Calculated properties

Crystal, Symmetry, Case, Theory, Average volume per atom [A^3/atom], observed
orthorhombic WIBr2, Cmcm, -, r²SCAN+U+rVV10, 32, -
LiMnH2F6, P1, -, r²SCAN+rVV10, 10, -
FeF2, Pbcn, -, GGA-PBE, 12, FeF2 (P42/mnm): volume = 12.17 Å³/atom (diffraction)
rhombohedral Mn2SeS, R-3m, -, r²SCAN+rVV10, 18, -
Sr2LuTaO6, Fm-3m, -, r²SCANh, 14, -
monoclinic ScVO3, Cc, -, r²SCAN+U+rVV10, 11, -
Ag3GdCl6, R-3, -, GGA-PBE, 45, -
monoclinic Rb8Pd3Sb8, C2/m, spin-restricted, r²SCAN+rVV10, 36, -
monoclinic HfTiO4, P2/c, -, r²SCAN, 13, -
cubic Ni2AlO4, Fd-3m, -, r²SCAN, 9, -
rhombohedral In4Ga2Bi3, R-3m, -, r²SCAN, 27, -
orthorhombic ZrOs2Si2, Pbcm, -, r²SCAN, 15, -
trigonal La2GeI2, P-3m1, -, rev-vdW-DF2, 37, volume = 37.29 Å³/atom (diffraction)
hexagonal Sc2Ni3Be, P63/mmc, -, r²SCAN, 13, -
monoclinic HgTa2S6, C2/m, -, r²SCAN, 20, -
monoclinic Na2TiS3, C2/m, -, r²SCAN+rVV10, 19, -
tetragonal W9B4P4, P-4m2, spin-restricted, r²SCAN, 13, -
cubic Na2FeO4, Fd-3m, -, GGA-PBE, 13, -
monoclinic BaCeMo2O6, P21, -, r²SCAN+U, 14, -
triclinic (C6H2O2Cl2)(Br2), P-1, -, r²SCAN+D4, 17, -
monoclinic Ni9O10, C2/m, -, r²SCAN+U, 9, -
triclinic Fe2VSbO6, P1, -, r²SCAN+U, 11, -
tetragonal CaFeO4, I41/amd, -, r²SCAN+U, 14, -
orthorhombic KAuTe, Imma, -, r²SCAN, 35, KAuTe (P63/mmc): volume = 30.36 Å³/atom (diffraction)
orthorhombic SmScF6, Imma, -, GGA-PBE, 24, -
NaCoS2, I4/mcm, -, r²SCAN, 19, -
tetragonal BaCdCo2O5, P4mm, -, r²SCAN+U, 12, -
cubic BaYb3O4, Pm-3m, -, r²SCAN, 16, -
trigonal BaZn2(PO4)2, P321, -, r²SCAN, 15, BaZn2(PO4)2 (P21/c): volume = 14.78 Å³/atom (diffraction)
tetragonal BaMnAsF, P4/nmm, -, r²SCAN, 22, -
ZrPtGa, F-43m, -, r²SCAN, 20, -
tetragonal Ag4O3, I41/amd, spin-restricted, r²SCAN, 16, -